With MS-B86bl, we obtain for TiTaAl6 (No. 12) (remark: doubtful: it includes the strain energy of another functional's geometry) a formation enthalpy of -0.36 eV/atom.

With r2SCAN, we obtain for AgCuZnTiSe4 (No. 82) a lowest zone-center optical phonon frequency (negative if imaginary) of 43.04 cm^-1.

With SevenNet-l3i5 (machine-learned potential), we obtain for NbWMo4 (No. 65) a cell volume per atom of 16.3 Å³ per atom.

With PET-OMAD-S (machine-learned potential), we obtain for GaAl3B2P6 (No. 156) a lowest zone-center optical phonon frequency (negative if imaginary) of 60.17 cm^-1, a directionally averaged lattice thermal conductivity κ_L at 300 K of 22.01 W/mK, a lattice thermal conductivity perpendicular to the c axis at 300 K of 25.11 W/mK, a c-axis lattice thermal conductivity at 300 K of 15.80 W/mK and an average κ_L at 300 K (isotopically pure) of 22.32 W/mK.

Calculations on MoW2N3 (R32) with PBEsol yield a calculated VBM–CBM gap of 0.00 eV.

Calculations on Ti3S2Se3Te (No. 156) (shear strain of +5.4% between the [11-20] and [1-100] directions) with r2SCAN+rVV10 yield a D(E) averaged from about 0.2 eV below to about 0.2 eV above E_F of 0.302 states/eV per atom, a strain energy per atom of 9.558 meV/atom and a shearing stress of 2.440 GPa.

Calculations on MgInAlSe4 (No. 82) with PET-OMat-S (machine-learned potential) yield a formation enthalpy of -0.87 eV/atom.

With PBEsol, we obtain for TiCuPt (P63/mmc) a D(E) averaged from about 0.2 eV below to about 0.2 eV above E_F of 0.738 states/eV per atom, a Drude ħω_p (rms average over x, y and z) of 4.883 eV, an in-plane Drude plasma frequency of 4.029 eV, a free-carrier plasma energy in the c direction of 6.249 eV, a directionally averaged resistivity–mean free path product of 9.688 10⁻¹⁶ Ω m² and a resistivity–mean free path product in the basal plane of 13.16 10⁻¹⁶ Ω m².

With r2SCAN, we obtain for CoBiTe (No. 31) a D(E) averaged from about 0.2 eV below to about 0.2 eV above E_F of 0.387 states/eV per atom.

With r2SCAN+D3(BJ), we obtain for SrAgO2 (C2/m) (-1.2% uniaxial strain along [001]) (remark: doubtful) an average ε_∞ of 9.429 and a directionally averaged long-wavelength refractive index of 3.071.

Calculations on Ca2CdTe3 (P-3m1) with r2SCAN yield a lowest zone-center optical phonon frequency (negative if imaginary) of 53.75 cm^-1, an average ε_∞ of 7.287 and a directionally averaged long-wavelength refractive index of 2.699.

Calculations on ReCu4In (No. 216) with HSE06 yield a lowest zone-center optical phonon frequency (negative if imaginary) of 64.84 cm^-1.

Calculations on pyrochlore-type Sc2Si2O7 (external pressure of 2 GPa) with HSE06 yield a unit-cell parameter a of 9.247 Å, a mass per unit volume of 4.336 g/cm3, an avg. NN distance r_NN of 1.835 Å, a minimum first-shell distance around Sc of 2.002 Å, a first-shell Sc bond distance (max.) of 2.002 Å and a volumetric change of -0.726 %. Measurements on Sc2Si2O7 (Fd-3m) at ambient pressure find a = 9.287 Å (powder, X-ray diffraction). Measurements on Sc2Si2O7 (pyrochlore, Fd-3m) at ambient pressure find a density of 4.28 g/cm³.

Calculations on Al2In2N2PAs (No. 25) ((100) plane strained biaxially by +1%) with TM yield a cell volume per atom of 17.7 Å³ per atom.

Calculations on LaRhGa5 (No. 123) with HSE06 (remark: doubtful: it includes the strain energy of another functional's geometry) yield a formation enthalpy of -0.67 eV/atom.

With HSE06, we obtain for Fe2PtPd (No. 65) (remark: without LO-TO splitting) a highest Γ-point phonon frequency of 231 cm^-1.